DFT results

WMoS2Se2 (P-6m2, hexagonal) was studied in LDA, where its volume equals 18.1 Å³ per atom. In the lab, Nb (Im-3m) shows a volume of 18.07 Å³/atom (diffraction). Nb (Im-3m) was studied in TPSS, where its volume equals 17.9 Å³ per atom. Within HSE, B20 FeSi is found to have a volume of 10.5 Å³ per atom. SbAsTe3 (Pm, monoclinic) (Pm atomic arrangement with 67% mixed pairs) was studied in r²SCAN, where its volume equals 33.4 Å³ per atom. Within vdW-DF2, Mn5Ru (Amm2, orthorhombic) is found to have a volume of 12.0 Å³ per atom. GeH4 (I-43m, cubic) (at 1 GPa) was studied in PET-MAD-S 1.6+D3(BJ) (machine-learned potential), where its volume equals 12.7 Å³ per atom. Within r²SCAN, TaPtSi (Pnma) is found to have a volume of 15.1 Å³ per atom. Experiment gives CaO (Fm-3m) at ambient pressure a volume of 13.92 Å³/atom (298 K, diffraction). CaO (Pm-3m, cubic) (at 2 GPa) was studied in rigid-ion Morse (force field), where its volume equals 11.8 Å³ per atom. When CS14 (R-3m) at ambient pressure is measured, the volume is 25.30 Å³/atom (diffraction). Within rVV10, CS14 (R-3m, rhombohedral) (at 1.5 GPa) is found to have a volume of 23.4 Å³ per atom. Y3NiZn2Al3 (P-62m, hexagonal) was studied in MACE-MPA-0 (machine-learned potential), where its volume equals 19.9 Å³ per atom. Within PBEsol+D3, BaSrCa2P2O (I4mm, tetragonal) is found to have a volume of 23.6 Å³ per atom. Experiment gives C10H15N3O8 (P1) a volume of 8.78 Å³/atom (291 K, diffraction). Within r²SCAN+D3(BJ), C10H15N3O8 (P1, triclinic) is found to have a volume of 8.4 Å³ per atom.